Computed values

compound; symmetry; measured; functional; computed band gap [eV]
BaW2TeO9; P2_1, No. 4; -; HSE06; 4.6
Mn2TiS6; P-3m1; -; HSE06; 0.5
CaBiO3; R3; -; HSE06; 1.8
CsNbMoO6; Ima2, No. 46; -; DD-r2SCANH with spin-orbit coupling; 4.1
ordered GaSb0.5P0.5; I-42d, No. 122; -; HSE06; 1.6
bismoclite (BiOCl); P4/nmm; band gap = 3.46 eV (matlockite (PbFCl type), single crystal, indirect); HSE06; 3.6
CsTiBO4; Imm2, No. 44; -; HSE06; 5.0
KSb(BO3)2; R-3, No. 148; -; r2SCAN; 4.3
TlAsS2; R-3m, No. 166; TlAsS2 (lorandite, P21/c): band gap = 2.25 eV (single crystal, polarized optical spectroscopy); HSE06; 0.5
BaAgTeF; P4/nmm; -; HSE06; 2.5
PbPo(BO3)2; R-3, No. 148; -; HSE06; 3.8
LiCaAs; P6_3/mmc, No. 194; -; HSE06; 1.6
LiCaHg; Pnma, No. 62; -; r2SCAN; 0.0
Ni3Ga2Si; P6/mmm, No. 191; -; r2SCAN; 0.0
orthorhombic lithium magnesium nitride; -; LiMgN (alloy, Fm-3m): band gap = 3.3 eV; r2SCAN+rVV10; 2.9
CsBH4 (cesium tetrahydroborate); F-43m, No. 216; -; HSE06; 6.9